Calculated properties

Within optPBE-vdW, carbon monoxide (F4̄3m) is found to have an E_form of 2.0 eV per atom.

Within PET-OMat-S (machine-learned potential), Ti₂Pt₃Ni₃ intermetallic (Pmmm) (remark: without LO-TO splitting) is found to have a highest-frequency Γ mode without LO–TO splitting of 238 1/cm.

RbAgSiF₆ (P312) was studied in SevenNet-0+D3(BJ) (machine-learned potential), where its elastic constant C44 equals 11.71 GPa, its Hill-averaged Poisson ratio equals 0.382, its longitudinal sound speed in the polycrystalline material equals 2.924 km/s, its v_t (polycrystal) equals 1.276 km/s and its θ_D from the mean sound velocity equals 166.2 K.

Mn₂FeAs (manganese iron arsenide) (F4̄3m) (+3% equibiaxial strain in (110), other strain components zero) was studied in PBEsol (remark: doubtful), where its M_orb for the most magnetic atomic species equals 0.017 μB, its ΔE vs. the undeformed cell equals 29.36 meV atom⁻¹ and its average in-plane normal stress (+ tensile, − compressive) equals 12.81 GPa.

KFeSe₃ (potassium iron selenide) (R3̄m) was studied in PBEsol, where its average volume per atom equals 24 A^3/atom.

Within r2SCAN+rVV10, cubic Laves phase LaNi₂ is found to have an average volume per atom of 16 A^3/atom. In the lab, it shows a volume of 16.80 Å³/atom (diffraction).

Within PET-OMat-S (machine-learned potential), Y₂MnCo₃ intermetallic (R3̄m) is found to have an average volume per atom of 16 A^3/atom.

Within LDA, Ba3Ta2CrO9 (P-3m1) is found to have a density of electronic states g(E) within roughly 0.4 eV on either side of the Fermi level of 0.148 states/eV per atom, a spin polarisation of the electronic states near the Fermi level of -70.55 % and a maximum local spin moment of 1.901 μB.

MnAgGa2 (P4/mmm) was studied in PBEsol, where its bulk elastic modulus equals 116 GPa.

Within SevenNet-l3i5 (machine-learned potential), RbYIn2Br6 (R3) (-0.8% biaxial strain in the (10-10) plane) is found to have an average volume per atom of 42 A^3/atom.

Within PBEsol, CuIn3Bi3 (Fmm2) is found to have an average volume per atom of 25 A^3/atom.

BaYFeNiO₅ (P4mm) was studied in PBEsol (remark: doubtful), where its average volume per atom equals 12 A^3/atom.

Within r2SCAN, MgLaYAl (P-43m) is found to have an average volume per atom of 27 A^3/atom.

Within r2SCAN, Nb₃Sb₂ (niobium antimonide) (R3̄m) is found to have an average volume per atom of 21 A^3/atom.

Within PBEsol, Ta₃Ir₃Cu₄ intermetallic (P3m1) is found to have an average volume per atom of 14 A^3/atom.

Pb₂RuTaO₆ (lead ruthenium tantalum oxide) (P4/mmm) ((110)-plane biaxial strain: -1%) was studied in OFR2, where its calculated VBM–CBM gap equals 0.0 eV.